Computed values

1. AuAgY2Sr2Se6 (space group #38): r2SCAN volume 25.7 A^3/atom
2. CsRhS2 (space group R-3m): AM05 volume 21.7 A^3/atom
3. ScCuSn (space group P63mc): HISS volume 19.1 A^3/atom
4. ZnO (space group #160): BEEF-vdW volume 12.6 A^3/atom [lab value: ZnO (P63mc): volume 11.90 Å³/atom (293 K, diffraction)]
5. WC-type VN (space group #187): HSEsol volume 8.1 A^3/atom [lab value: VN (Fm-3m): volume 8.82 Å³/atom (293 K, diffraction)]
6. D022 Al3Ta: LDA volume 15.2 A^3/atom [lab value: volume 15.75 Å³/atom (293 K, diffraction)]
7. Zn3Cd2MgTe6 (space group #25): r2SCAN volume 31.6 A^3/atom
8. RhLaMgSi2 (space group #119): HSE06 volume 18.7 A^3/atom